HSEsol gives NbMoS3Se (P3m1, no. 156) (+1.5% uniaxial strain parallel to [11-20]) a calculated band gap of 0.00 eV.
DFT-PBEsol gives V3N2 (R-3c) a calculated band gap of 0.00 eV.
PBEsol+D3(BJ) gives SrZn2GaGe (Fmm2, no. 42) a calculated band gap of 0.00 eV.
revTPSS predicts that Na2CaHfTe4 (P2/m, no. 10) (ε_biax = -2.4% in the (001) plane) (remark: doubtful: the gap is so narrow that the bands may be crossed or inverted) has a calculated band gap of 0.09 eV.
mBJ predicts that Sn2PbSiO8 (C2/m, no. 12) has a calculated band gap of 1.82 eV.
DFT (r2SCAN) gives Sr2RuGaN (P4/mmm, no. 123) a calculated band gap of 0.00 eV.
hybrid DFT (HSE06) gives zinc-blende GaN (F-43m) (-1.6% biaxial strain in the (001) plane) a calculated band gap of 3.06 eV. Experimentally, unstrained GaN (zincblende, F-43m) has a band gap of 3.3 eV (low temperature).
hybrid DFT (HSE06) gives BaAgZn6 (P4/mmm, no. 123) a calculated band gap of 0.00 eV.
DFT-PBEsol predicts that RbZnSb (P63/mmc, no. 194) has a calculated band gap of 0.49 eV.
MS-PBEl gives SrAs2Se3S (P1) a calculated band gap of 1.43 eV.
DFT (r2SCAN) predicts that RbPBr6 (C2/m) (+3% biaxial strain in the (001) plane, other dimensions held) has a calculated band gap of 0.66 eV.
DD-r2SCANH predicts that Mg2Cd3Se5 (R-3m, no. 166) (shear strain of +3.6% between the [1-100] and [11-20] directions) has a calculated band gap of 1.36 eV.
hybrid DFT (HSE06) gives BaMgAg2V2O8 (P-3, no. 147) ([1-100] axis strained by +2.25%, remaining dimensions unchanged) a calculated band gap of 4.29 eV.
DD-r2SCANH predicts that Be3ZnTe4 (P-43m) has a calculated band gap of 2.91 eV.
OFR2 gives Se5S3 (P1, no. 1) a calculated band gap of 1.60 eV.
BEEF-vdW gives Cs2Pb2Cl5Br (Amm2) a calculated band gap of 2.59 eV.
mBJ predicts that ilmenite-type magnesium metagermanate has a calculated band gap of 6.16 eV. In the lab, MgGeO3 (Pbca) shows an optical gap of 5.68 eV (polycrystal, 295 K, diffuse reflectance).
HISS gives Sn5Ge2Si3 (Imm2, no. 44) (ε_biax = -0.8% in the (100) plane) (remark: doubtful) a calculated band gap of 0.26 eV.
DFT (r2SCAN) gives GaAlN2 (Cm) a calculated band gap of 3.47 eV.
hybrid DFT (HSE06) gives Ta3VGa4 (Cm, no. 8) a calculated band gap of 0.00 eV.
HISS gives NbSn3S8 (P-3m1, no. 164) (at p = 0.5 GPa) a calculated band gap of 0.00 eV.
DFT (LDA) gives normal spinel magnesium aluminate a calculated band gap of 5.33 eV.
DFT (r2SCAN) gives MgBeSe2 (Cm, no. 8) a calculated band gap of 3.33 eV.
HISS gives Ga3Al2N3P2 (R3m, no. 160) (lattice fixed to that of Ga3Al2N3As2) a calculated band gap of 0.00 eV.